Formula, Space group, Functional, Result, experimental value
Li3VS4, I-42m, PBE, atomic volume 20.9 A^3/atom, -
ordered BiIn0.5Ga0.5O3, Pm, r²SCAN+rVV10, atomic volume 14.3 A^3/atom, -
Mn-Ga-Al compound MnGaAl, P4/nmm, r²SCAN, maximum magnetic moment on an individual atom 3.25 Bohr magnetons; net magnetization 0.00 T; absolute DOS spin polarization at EF 0.0 %; energy gain of the FM state over the most stable alternative spin configuration -18.9 meV per magnetic atom, -
Fe2AlB2, Cmmm, PBEsol+DMFT at 600 K with a fixed double counting, relative DMFT spectral weight of the magnetic ions at the poorer gap edge (taken as 0 for no gap or a gap set by a wide band) 0.0 %, -
Mo2N, Fd-3m, r²SCAN, atomic volume 12.0 A^3/atom, Mo2N (I41/amd): volume = 11.76 Å³/atom (diffraction)
Sb4Te3, R-3m, r²SCAN+rVV10, theoretical density 6.41 g/cc; ΔE vs. competing phases 6 meV/atom; cohesive energy 2.76 eV per atom; Fermi-level density of states 0.03 per eV per atom, -
KLaAlF7 (potassium lanthanum aluminum fluoride), P2_12_12_1, r²SCANh, atomic volume 13.9 A^3/atom, -
CALGO, I4mm, r²SCAN, theoretical density 6.02 g/cc; ΔE vs. competing phases 5 meV/atom; cohesive energy 6.48 eV per atom, -
ScVAs2Te2, Imm2, r²SCAN, formation enthalpy -0.66 eV per atom, -
BaNi2TeO8, P1, r²SCAN+U, atomic volume 14.3 A^3/atom, -
Mg3SiTe, P4/nmm, r²SCAN, theoretical density 2.89 g/cc; ΔE vs. competing phases 51 meV/atom; cohesive energy 2.91 eV per atom, -
Rb3LiBe4As4, Cm, r²SCAN+rVV10, rigidity modulus 13 GPa; modulus of elasticity 32 GPa, -